DFT results

Ag<sub>2</sub>Si<sub>2</sub>O<sub>5</sub> (space group No. 7), start: r²SCAN; G0W0@r2SCAN; G0W0-corrected r2SCAN minimum direct band gap: 3.88 eV; minimum direct gap minus fundamental gap from G0W0 on top of r2SCAN: 0.29 eV
KHS (space group No. 87), start: r²SCAN; G0W0@r2SCAN; G0W0-corrected r2SCAN minimum direct band gap: 5.79 eV; minimum direct gap minus fundamental gap from G0W0 on top of r2SCAN: 0.00 eV
MgGaF<sub>3</sub> (space group No. 221); G0W0@r2SCAN; G0W0-corrected r2SCAN minimum direct band gap: 6.61 eV; minimum direct gap minus fundamental gap from G0W0 on top of r2SCAN: 0.03 eV
MgBe2O3 (space group Cmc21); G0W0@r2SCAN; G0W0-corrected r2SCAN minimum direct band gap: 8.77 eV; minimum direct gap minus fundamental gap from G0W0 on top of r2SCAN: 0.00 eV
ZnSnCl<sub>6</sub> (space group No. 149), start: r²SCAN; G0W0@r2SCAN; G0W0-corrected r2SCAN minimum direct band gap: 3.49 eV; minimum direct gap minus fundamental gap from G0W0 on top of r2SCAN: 0.00 eV
Cs<sub>2</sub>SnBr<sub>2</sub>Cl<sub>4</sub> (space group No. 139), start: r²SCAN; G0W0@r2SCAN; G0W0-corrected r2SCAN minimum direct band gap: 4.58 eV; minimum direct gap minus fundamental gap from G0W0 on top of r2SCAN: 0.00 eV
MgCdSiSe4 (space group I-4); G0W0@r2SCAN; G0W0-corrected r2SCAN minimum direct band gap: 3.45 eV; minimum direct gap minus fundamental gap from G0W0 on top of r2SCAN: 0.09 eV
Li<sub>2</sub>SiO<sub>3</sub> (space group No. 36); G0W0@r2SCAN; G0W0-corrected r2SCAN minimum direct band gap: 9.29 eV; minimum direct gap minus fundamental gap from G0W0 on top of r2SCAN: 0.36 eV
CsPO<sub>3</sub> (space group No. 62); G0W0@r2SCAN; G0W0-corrected r2SCAN minimum direct band gap: 8.43 eV; minimum direct gap minus fundamental gap from G0W0 on top of r2SCAN: 0.06 eV
ZnAl2S4 (space group Fd-3m), start: r²SCAN; G0W0@r2SCAN; G0W0-corrected r2SCAN minimum direct band gap: 3.99 eV; minimum direct gap minus fundamental gap from G0W0 on top of r2SCAN: 0.03 eV
alpha-Hg<sub>3</sub>S<sub>2</sub>Cl<sub>2</sub> (space group No. 199), start: r²SCAN; G0W0@r2SCAN; G0W0-corrected r2SCAN minimum direct band gap: 3.59 eV; minimum direct gap minus fundamental gap from G0W0 on top of r2SCAN: 0.00 eV; vs expt.: optical gap 3.2 eV
cubic CsLiMoO<sub>4</sub>; G0W0@r2SCAN; G0W0-corrected r2SCAN minimum direct band gap: 7.15 eV; minimum direct gap minus fundamental gap from G0W0 on top of r2SCAN: 0.00 eV; vs expt.: optical gap 4.2 eV (single crystal, optical absorption edge)
alpha-PbO2-type SnO2 (space group Pbcn), start: r²SCAN; G0W0@r2SCAN; G0W0-corrected r2SCAN minimum direct band gap: 3.69 eV; minimum direct gap minus fundamental gap from G0W0 on top of r2SCAN: 0.00 eV; vs expt.: SnO2 (Pbcn): band gap 3.74 eV (film, optical transmission)
perovskite KMgF3 (space group Pm-3m); G0W0@r2SCAN; G0W0-corrected r2SCAN minimum direct band gap: 12.86 eV; minimum direct gap minus fundamental gap from G0W0 on top of r2SCAN: 0.33 eV
Sr<sub>2</sub>SCl<sub>2</sub> (space group No. 164); G0W0@r2SCAN; G0W0-corrected r2SCAN minimum direct band gap: 6.31 eV; minimum direct gap minus fundamental gap from G0W0 on top of r2SCAN: 0.18 eV
RbAlO<sub>2</sub> (space group No. 122); G0W0@r2SCAN; G0W0-corrected r2SCAN minimum direct band gap: 7.08 eV; minimum direct gap minus fundamental gap from G0W0 on top of r2SCAN: 0.00 eV
Y<sub>2</sub>O<sub>2</sub>(SO<sub>4</sub>) (space group No. 121); G0W0@r2SCAN; G0W0-corrected r2SCAN minimum direct band gap: 8.13 eV; minimum direct gap minus fundamental gap from G0W0 on top of r2SCAN: 0.18 eV
Sc2O2S (space group P63/mmc); G0W0@r2SCAN; G0W0-corrected r2SCAN minimum direct band gap: 4.32 eV; minimum direct gap minus fundamental gap from G0W0 on top of r2SCAN: 0.46 eV
LiMgVO<sub>4</sub> (space group No. 63), start: r²SCAN; G0W0@r2SCAN; G0W0-corrected r2SCAN minimum direct band gap: 6.15 eV; minimum direct gap minus fundamental gap from G0W0 on top of r2SCAN: 0.19 eV; vs expt.: band gap 3.43 eV (powder, UV-Vis diffuse reflectance)
Th<sub>2</sub>COF<sub>2</sub> (space group No. 10), start: r²SCAN; G0W0@r2SCAN; G0W0-corrected r2SCAN minimum direct band gap: 2.82 eV; minimum direct gap minus fundamental gap from G0W0 on top of r2SCAN: 0.15 eV
2H-PbI<sub>2</sub>, start: r²SCAN; G0W0@r2SCAN; G0W0-corrected r2SCAN minimum direct band gap: 3.46 eV; minimum direct gap minus fundamental gap from G0W0 on top of r2SCAN: 0.00 eV; vs expt.: band gap 2.3 eV (hexagonal, 300 K, direct)
Li<sub>2</sub>NiO<sub>3</sub> (space group No. 12); G0W0@r2SCAN; G0W0-corrected r2SCAN minimum direct band gap: 2.63 eV; minimum direct gap minus fundamental gap from G0W0 on top of r2SCAN: 0.17 eV
Ac<sub>2</sub>IF<sub>5</sub> (space group No. 164); G0W0@r2SCAN; G0W0-corrected r2SCAN minimum direct band gap: 6.78 eV; minimum direct gap minus fundamental gap from G0W0 on top of r2SCAN: 0.00 eV
K<sub>2</sub>SnO<sub>3</sub> (space group No. 62), start: r²SCAN; G0W0@r2SCAN; G0W0-corrected r2SCAN minimum direct band gap: 4.88 eV; minimum direct gap minus fundamental gap from G0W0 on top of r2SCAN: 0.00 eV